Simulation summary

hexagonal DyPt2Sb (P6_3/mmc, hexagonal); PBE (remark: 4f moments left out); total magnetic moment per atom: 0.00 μB per atom
LuAgSe2 (P-421m); r2SCAN+D4; total magnetic moment per atom: 0.00 μB per atom
monoclinic Ra2SrWO6 (C2/m, monoclinic); r2SCAN; formation energy from the elements: -2.94 eV atom⁻¹
Sr2NiFeO6 (P4/mmm); r2SCAN; total magnetic moment per atom: 0.43 μB per atom; vs measured: SrFe0.5Ni0.5O3 (alloy, Pm-3m): saturation moment per atom 0.36 μB (5 K, SQUID magnetometry)